Calculated properties

- ScTi4N6 [Cmcm], isolated Cu impurity: DFT-r2SCAN dilute heat of solution of Cu 1.44 eV, dissolution energy of copper at saturation 1.44 eV, misfit volume of Cu 0.6 Å³, excess of the dissolution enthalpy at saturation over its element-referenced value 0.00 eV
- HfZr2N2H [P-3m1]: r2SCAN+rVV10 E_form -1.5 eV atom⁻¹
- Ga4SiO8 [C2/m]: DFT-r2SCAN modulus of rigidity 89 GPa, elastic modulus 231 GPa
- TlSc4Se3 [Cmmm]: DFT-r2SCAN mass density 5.95 g/cm3, formation energy with respect to competing phases 50 meV/atom, energy of cohesion 4.64 eV atom⁻¹, electronic DOS g(EF) 0.49 per eV per atom
- HfZr2C2(131) slab [C2/m], slab: large: DFT-r2SCAN E_ads(H) from r2SCAN -1.031 eV
- defect chalcopyrite CdAl2Te4: DFT-r2SCAN total magnetic moment per atom 0.0 Bohr magnetons per atom
- Cu2HgSnTe4 [I-42m]: DFT-PBEsol total magnetic moment per atom 0.0 Bohr magnetons per atom
- LiSr8 [I4/mmm]: DFT-r2SCAN cell volume per atom 52 Å³/atom
- CuIn5Se4S4 [F-43m], (110) surface: DFT-r2SCAN surface energy 0.3 J/m^2
- Er3CuAu2Al3 [P-62m]: DFT-r2SCAN √⟨v_F²⟩ 4.87 10⁵ m/s
- ScWSi [P-62m], (10-12) surface: DFT-r2SCAN surface energy 2.1 J/m^2
- V12IrGe3 [Pmmm]: DFT-r2SCAN K0 211 GPa
- Y2Sc3Rh2 [C2/m]: DFT-r2SCAN (remark: the magnetic order is undecided) largest site-resolved magnetic moment 0.09 μB, saturation magnetic polarisation Js 0.06 T, absolute spin polarisation at the Fermi level 25 %
- CsCuO [Cmcm]: DFT-r2SCAN total magnetic moment per atom 0.0 Bohr magnetons per atom
- Pb3Te4(01-15) slab [R-3m]: r2SCAN+rVV10 surface energy 0.3 J/m^2
- ScNi2Sb2 [P4/nmm]: DFT-r2SCAN E_form -0.4 eV atom⁻¹
- Lu2Si2O7 [C2/m]: DFT-HSE06 calculated smallest direct gap 6.52 eV; vs measured: optical gap = 7.15 eV (10 K, exciton peak in synchrotron VUV luminescence excitation)
- Cr3Si [Pm-3n]: DFT-r2SCAN minimum site-exchange energy of two unlike atoms 2.66 eV
- Zr8N7 [C2/m], interstitial Cl: DFT-r2SCAN change in total magnetization of the cell upon insertion of one Cl atom 0.00 μB
- MgZn23Ga24O24N24 [Cm]: DFT-r2SCAN E_form -1.1 eV atom⁻¹
- Cd4GeS6 [Cc]: DFT-HSE06 E_form -0.7 eV atom⁻¹
- Ti2WO6 [P21/c]: r2SCAN+U modulus of rigidity 104 GPa, elastic modulus 272 GPa
- TaNi9Sb2 [Pmmn]: DFT-r2SCAN modulus of rigidity 64 GPa, elastic modulus 174 GPa
- orthorhombic Ca2Si [Pnma], start: r²SCAN: GW (G₀W₀@r2SCAN) calculated band gap 0.9 eV; vs measured: band gap = 0.9 eV (298 K)